* Y3CoTe (No. 11): DFT-r2SCAN volume 26.0 Å^3/atom
* TiV2NiSi2 (No. 166): DFT-r2SCAN volume 15.5 Å^3/atom
* ZrTaW4 (No. 186): DFT-r2SCAN volume 17.9 Å^3/atom
* Fe2Co3Ni3B4 (No. 38): DFT-PBEsol volume 8.5 Å^3/atom
* Pt6AuCu5 (Immm): EAM (force field) volume 13.4 Å^3/atom
* Zn5HgS6 (No. 1): rVV10 volume 19.5 Å^3/atom
* BaTeSe (Imm2): DFT-PBEsol volume 34.3 Å^3/atom
* LiMgCl2Br (No. 11): r²SCAN+D3(BJ) volume 21.7 Å^3/atom
* BaPdIn (No. 198): r²SCAN+SOC volume 31.4 Å^3/atom
* PbTe3 (No. 123): DFT-PBEsol volume 32.3 Å^3/atom
* Sr3CaZr4O12 (No. 6): DFT-r2SCAN volume 13.7 Å^3/atom
* Y5PtZn4 (No. 123): DFT-r2SCAN volume 22.3 Å^3/atom
* Sb2AsTe2 (No. 12): rev-vdW-DF2 volume 29.9 Å^3/atom
* SrCaGe (No. 216): DFT-PBEsol volume 33.2 Å^3/atom [experimental value: SrCaGe (Pnma): volume 30.77 Å³/atom (diffraction)]
* Hg4STe3 (Cm): DFT-r2SCAN volume 33.1 Å^3/atom
* CaMgLa2 (No. 123): DFT-r2SCAN volume 35.8 Å^3/atom
* Zr3Ir (No. 121): DFT-r2SCAN volume 20.7 Å^3/atom [experimental value: volume 20.59 Å³/atom (diffraction)]
* W2Co3Cu3 (No. 155): DFT-r2SCAN volume 12.1 Å^3/atom
* Sc2Rh4InAl (No. 123): DFT-HSE06 volume 15.5 Å^3/atom
* LiCaGaF6 (P312): r²SCAN+D3(BJ)-ATM+SOC volume 12.0 Å^3/atom
* MgZnBiSbN4 (Pc): MACE-MPA-0+D3(BJ) (machine-learned potential) (remark: doubtful: it relaxed to a cell whose proportions differ from the given one's by over 8%) volume 14.8 Å^3/atom
* CuCd2GaS4 (Cm): SevenNet-0 (machine-learned potential) volume 22.7 Å^3/atom
* ZrPt6Ag (No. 123): PET-OMat-S (machine-learned potential) volume 16.3 Å^3/atom
* Hf2Al (No. 194): DFT (LDA) volume 18.8 Å^3/atom